Simulation summary

Formula  Symmetry  Case  expt.  Functional  Remark  Result
FePt2Pd  P4/mmm  -  -  DFT-r2SCAN  not the ground state; without LO-TO splitting  highest Γ-point phonon frequency 260 1/cm
KBa$_{2}$BiO$_{5}$ (potassium barium bismuth oxide)  Immm  -  -  r2SCAN+rVV10  -  enthalpy of formation -2.11 eV/atom
GaBP$_{2}$  Cm  -  -  DFT-HSE06  -  calculated E$_{gap}$ 1.67 eV
Sr2IrRhIn4  Amm2  -  -  DFT (LDA)  doubtful: it includes the strain energy of another functional's geometry  enthalpy of formation -0.49 eV/atom
Zn3CdBi2P2N8  P1  -  -  DFT-HSE06  -  enthalpy of formation -0.03 eV/atom
TiNbGaAl  Pmmm  -1% biaxial strain in the (100) plane  -  r2SCAN+SOC  -  density of electronic states g(E) within roughly 0.2 eV on either side of the Fermi level 0.505 states/eV per atom; mean carrier speed at the Fermi energy 5.205 10⁵ m/s; elastic strain energy 1.171 meV per atom; average in-plane stress (σ$_{xx}$ + σ$_{yy}$)/2 (tensile > 0) -1.465 GPa
cubic BaSi$_{2}$  -  +1.2% biaxial strain in the (001) plane  BaSi2 (orthorhombic, Pnma): highest zone-centre phonon = 486 cm⁻¹ (film, Raman microscopy)  SOGGA  without LO-TO splitting  highest Γ-point phonon frequency 378 1/cm
GaAlIn2N4  Pc  -  -  DFT-r2SCAN  -  enthalpy of formation -0.61 eV/atom